Simulation summary

phosphorus pentabromide (PBr5) in P4/nmm
functional: HSEsol
calculated minimum vertical band gap: 0.676 eV

scandium oxyiodide (ScOI) in C2/m, -2% equibiaxial strain in (100)
functional: HSE06+D3
calculated minimum vertical band gap: 3.452 eV
strain energy per atom: 9.533 meV/atom
average of the two in-plane principal stresses (tension taken as positive): -3.371 GPa

HfZrSeO5 in Pm
functional: r2SCAN+D3(BJ)
calculated minimum vertical band gap: 1.375 eV

In8NAs7 in R3
functional: Hartree-Fock
calculated minimum vertical band gap: 4.239 eV

Ba2CaTe3 in P-3m1
functional: r2SCAN0
calculated minimum vertical band gap: 3.761 eV

PbHfSiO5 in C2/c
functional: LDA
calculated minimum vertical band gap: 3.567 eV

FeSi2 in Cmce
functional: WC
calculated minimum vertical band gap: 0.786 eV
experimental value: smallest direct gap = 0.85 eV (β)

Sr2BiAsO2Te3 in Cm, at the lattice parameters of Sr2BiSbO2Te3
functional: r2SCAN+rVV10
calculated minimum vertical band gap: 1.232 eV

In4GaP3As2 in Imm2, -1% equibiaxial strain in (001)
functional: HSE06
calculated minimum vertical band gap: 1.013 eV
strain energy per atom: 1.044 meV/atom
average of the two in-plane principal stresses (tension taken as positive): -0.921 GPa

stannite Cu2ZnSiTe4 in I-42m
functional: HSE06
calculated minimum vertical band gap: 1.172 eV
experimental value: band gap = 1.47 eV (stannite, 300 K, direct)

Ga2AsPO6 in R3m
functional: LDA
calculated minimum vertical band gap: 2.354 eV

C4H6N2S2Sn in Pmmn
functional: HISS
calculated minimum vertical band gap: 5.563 eV

Zr2Sn2S5Se3 in P3m1, pressure: 2 GPa
functional: HSE06+D3
calculated minimum vertical band gap: 1.980 eV

Pb7SSe5Te in R3m, +3% uniaxial strain along [0001], other dimensions held
functional: HSE06
calculated minimum vertical band gap: 0.938 eV

YbOCl in R-3m, -1% uniaxial strain along [11-20]
functional: rev-vdW-DF2
remark: 4f levels left out
calculated minimum vertical band gap: 4.864 eV

chalcopyrite magnesium silicon phosphide in I-42d, uniaxial strain ∥ [110]: -3%
functional: LDA
calculated minimum vertical band gap: 1.316 eV
experimental value: unstrained MgSiP2 (chalcopyrite, I-42d): band gap = 2.34 eV (UV-vis-NIR transmittance)

Cd2Al2SiGeO8F2 in C2, uniaxial strain ∥ [010]: -0.8%
functional: PBEsol+D3(BJ)
calculated minimum vertical band gap: 2.601 eV

NaO in P63/mmc
functional: GLLB-SC
calculated minimum vertical band gap: 4.554 eV

Sr2BiI in R-3m
functional: RS-DDH
calculated minimum vertical band gap: 1.825 eV

Cu4SiGeS6 in P1
functional: HSE06
calculated minimum vertical band gap: 1.633 eV

cubic perovskite strontium hafnate, starting from the Pm-3m structure
functional: HSE06@PBE
calculated minimum vertical band gap: 5.865 eV
experimental value: SrHfO3 (Pnma): band gap = 6.1 eV (film, spectroscopic ellipsometry)

Ga6AlN2As5 in Cm
functional: mBEEF
calculated minimum vertical band gap: 0.407 eV

C12H16NiO2Se8 in P-1
functional: LDA+U
calculated minimum vertical band gap: 0.248 eV

La3Y2LuO9 in P3m1, -1.5% biaxial strain in the (10-10) plane
functional: HSE12s
calculated minimum vertical band gap: 5.193 eV

CdB2O4 in I4/m, -3.6% uniaxial strain along [001], other dimensions held
functional: PBEsol
calculated minimum vertical band gap: 3.581 eV

Sn4Pb2S3Te3 in Pm
functional: PBEsol
remark: doubtful: the gap is so narrow that the bands may be crossed or inverted
calculated minimum vertical band gap: 0.193 eV

SnMg5Se4Te2 in P3m1
functional: LC-ωPBE
calculated minimum vertical band gap: 5.937 eV

Rb2CdSi in Cmcm
functional: PBE0
calculated minimum vertical band gap: 1.441 eV

wurtzite aluminum phosphide in P63mc
functional: GW (G₀W₀@PBEsol)
calculated minimum vertical band gap: 3.302 eV
experimental value: AlP (cubic, F-43m): smallest direct gap = 3.6 eV (4.2 K, at Γ point)

Ag5Se2Cl in C2/m
functional: mBJ
calculated minimum vertical band gap: 2.215 eV

Na4K2I5Cl in C2/m, applied [010]–[001] shear of +1.2%
functional: HSE06
remark: doubtful: the differences between the cells may be largely numerical noise or rounding
calculated minimum vertical band gap: 4.503 eV

In3GaTeSe3 in R3m, uniaxial [11-20] strain of -2.4%, laterally clamped
functional: r2SCAN+D3(BJ)
calculated minimum vertical band gap: 0.417 eV